Within DFT-r2SCAN, Be3 Ge1 Ni2 (P3̄m1) is found to have a bulk modulus of 169 GPa. Ba4 Mg1 Nb2 O12 Sn1 (R3̄m) was studied in DFT-r2SCAN, where its bulk modulus equals 146 GPa. Within DFT-r2SCAN, Mg2 O3 Sc1 (P3̄m1) is found to have a bulk modulus of 170 GPa. Cs4SnO4 (C2/c) was studied in DFT-r2SCAN, where its bulk modulus equals 31 GPa. Within r²SCAN+U, Ba1 Cr2 O6 V1 (C2/m) is found to have a bulk modulus of 108 GPa. CsRb2Ag2GaSeS3 (P21/c) was studied in r²SCAN+rVV10, where its bulk modulus equals 21 GPa. Within r²SCAN+rVV10, In2 Mg1 N4 Sn1 (Pmn2₁) is found to have a bulk modulus of 139 GPa. Within r²SCAN+rVV10, Bi1 F6 N1 O1 (Pa3̄) is found to have a bulk modulus of 24 GPa. Within DFT-PBEsol, Ca4 In2 N1 (I4₁/amd) is found to have a bulk modulus of 48 GPa. Within r²SCAN+U, Hf2V2O9 (Cmce) is found to have a bulk modulus of 138 GPa. GeSi2O6 (C2) was studied in DFT-r2SCAN, where its bulk modulus equals 40 GPa. Mo1 N6 V5 (P6̄2m) was studied in DFT-r2SCAN, where its bulk modulus equals 360 GPa. Within r²SCAN+rVV10, Mg3 N7 Zr4 (C2/m) is found to have a bulk modulus of 215 GPa. ZnBPO (R3m) was studied in DFT-r2SCAN, where its bulk modulus equals 144 GPa. Cu1 Ga1 I4 (I4̄) was studied in DFT (LDA), where its bulk modulus equals 16 GPa. Ge1 S1 Se1 (Pmm2) was studied in r²SCAN+rVV10, where its bulk modulus equals 30 GPa. Ir2 Ni2 Ru1 (C2/m) was studied in r²SCAN+rVV10, where its bulk modulus equals 321 GPa. Pt4 S3 Se1 (P4̄m2) was studied in DFT-r2SCAN, where its bulk modulus equals 137 GPa. Sr3In4Ga2As6 (C2/c) was studied in DFT-r2SCAN, where its bulk modulus equals 52 GPa. Ta3C2N (P63/mmc) was studied in DFT-r2SCAN, where its bulk modulus equals 342 GPa. Within DFT-r2SCAN, K₂SnSi₃O₉·H₂O (P2₁/c) is found to have a bulk modulus of 50 GPa. Within DFT-r2SCAN, Cu1 Ga1 Li1 Mg1 (F4̄3m) is found to have a bulk modulus of 57 GPa. Pb1 Se4 Sn3 (R3m) was studied in r²SCAN+rVV10, where its bulk modulus equals 44 GPa. Within r²SCAN+U, Cr1 O4 Ta1 (P2/m) is found to have a bulk modulus of 130 GPa. In the lab, Cr1 O4 Ta1 (alloy, P42/mnm) shows a bulk modulus of 181 GPa.